With DFT (r2SCAN), we obtain for Bi2O2(SO4) (P21/c) a V/N of 16 Å³/atom.

With r²SCANh, we obtain for Ti2Sn (P-62m) a V/N of 19 Å³/atom. Experimentally, Ti2Sn (P63/mmc) has a volume of 17.81 Å³/atom (diffraction).

With DFT (r2SCAN), we obtain for Sc4CP2 (Pbam) a V/N of 18 Å³/atom.

With HSE06+D3, we obtain for BiAsSe3 (Pnma) a V/N of 25 Å³/atom.

With r²SCAN+rVV10, we obtain for KBaBiWO6 (F-43m) a V/N of 15 Å³/atom.

With DFT (r2SCAN), we obtain for Ti15OsS32 (Cm) a V/N of 20 Å³/atom.

Calculations on Zn3Ni36FeO40 (P-1) with hybrid DFT (HSE06) yield a V/N of 9 Å³/atom.

Calculations on Ca5ZnO6 (C2/m) with DFT (r2SCAN) yield a V/N of 13 Å³/atom.